Simulation summary

Calculations on Rb2CaCdF6 (Fm-3m, cubic) with r²SCAN+D3(BJ) yield a wavenumber of the lowest-lying optical phonon at the Brillouin zone centre (negative if imaginary) of -53.80 1/cm, an average high-frequency dielectric constant of 2.176, a directionally averaged long-wavelength refractive index of 1.475 and a double refraction (ne − no) of 0.000. Calculations on Ba2AlTaO6 (P4/mmm, tetragonal) with GGA-PBEsol yield a crystallographic density Dx of 7.568 g/cm³, an average nearest-neighbor distance of 2.125 Å, a unit-cell parameter a of 3.990 Å, a c-axis length of 7.975 Å and a Ba-site bond length averaged over the 12 nearest neighbours of 2.826 Å. With GAM, we obtain for Cd2HgBe2S5 (R3m) an electron band mass of 0.23 m₀. Calculations on In4AlP5 (Imm2, orthorhombic) with GGA-PBEsol yield a bulk modulus of 70 GPa. Calculations on NaPS2 (C2/c, monoclinic) with revPBE0 yield a computed band gap of 2.88 eV. Experimentally, CuMgAs (P4/nmm) has a volume of 16.31 Å³/atom (diffraction). With HSEsol, we obtain for CuMgAs (P6_3mc, hexagonal) an average volume per atom of 19.2 Å³/atom. Calculations on LaPd5P (P4/mmm, tetragonal) with DFT-LDA yield an average DOS within approximately ±0.2 eV of the Fermi level of 0.432 states/eV per atom. With GGA-PBEsol, we obtain for Ra2LaSbO6 (R-3, rhombohedral) (+0.75% uniaxial strain parallel to [11-20]) a strain energy of 0.397 meV/atom and an axial stress under uniaxial loading (tensile positive) of 1.014 GPa. Calculations on hexagonal WC (P-6m2, hexagonal) (biaxially strained by -1.5% in the (11-20) plane) with r²SCAN (remark: without LO-TO splitting) yield a top zone-centre optical mode of 649 1/cm. With r²SCAN, we obtain for Y3CuSnS7 (P63) (+3% biaxial strain in the (0001) plane) an average volume per atom of 21.8 Å³/atom. With optB88-vdW, we obtain for K2MgZnAu2Se4 (C222, orthorhombic) a ΔEf of -0.85 eV/atom. Calculations on SeAt (P-1, triclinic) with PET-MAD-S 1.6+D3(BJ) (machine-learned potential) (remark: doubtful: it relaxed to a cell whose proportions differ from the given one's by over 8%; without LO-TO splitting) yield a top zone-centre optical mode of 253 1/cm.